Simulation summary

CsLiTeBr₆ (space group P312) was studied in HSE06, where its calculated VBM–CBM gap equals 3.34 eV.

Cs₂PdF₆ (space group P3̄m1) (under an applied pressure of 5 GPa) was studied in TPSSh, where its calculated VBM–CBM gap equals 3.66 eV.

1T-VSe2 (space group P-3m1) was studied in BEEF-vdW (remark: doubtful: it relaxed to a cell whose proportions differ from the given one's by over 8%), where its calculated VBM–CBM gap equals 0.00 eV.

Within PBEsol, SrNiC (space group P4₂/mmc) is found to have a calculated VBM–CBM gap of 0.00 eV.

VCo3Al2 (space group P4/mmm) (-1.2% uniaxial strain along [001]) was studied in HSE06, where its calculated VBM–CBM gap equals 0.00 eV.

Within PBEsol+D3(BJ), Au2HgSiSSe3 (space group Cm) is found to have a calculated VBM–CBM gap of 0.71 eV.

Ba₃In₂As₄ (space group C2/c) was studied in DD-r²SCANH, where its calculated VBM–CBM gap equals 1.62 eV.

YZn₂Ga₂ (space group I4/mmm) (under an applied pressure of 1.5 GPa) was studied in HSE06, where its calculated VBM–CBM gap equals 0.00 eV.

Within r²SCAN+SOC, TiNbB₂ (space group Pm) is found to have a calculated VBM–CBM gap of 0.00 eV.

Within r2SCAN, Sr₃Ca₃SnS₈ (space group R3̄m) (under uniaxial strain of +1.5% in the [112̄0] direction) is found to have a calculated VBM–CBM gap of 1.47 eV.

Within rev-vdW-DF2, RuRh₂Zn (space group P4/mmm) is found to have a calculated VBM–CBM gap of 0.00 eV.

Within HSE06, MoTe₂ (space group P6̄m2) is found to have a calculated VBM–CBM gap of 1.45 eV. Experiment gives MoTe2 (2H, P63/mmc) a band gap of 0.88 eV (300 K, infrared measurement at ambient conditions).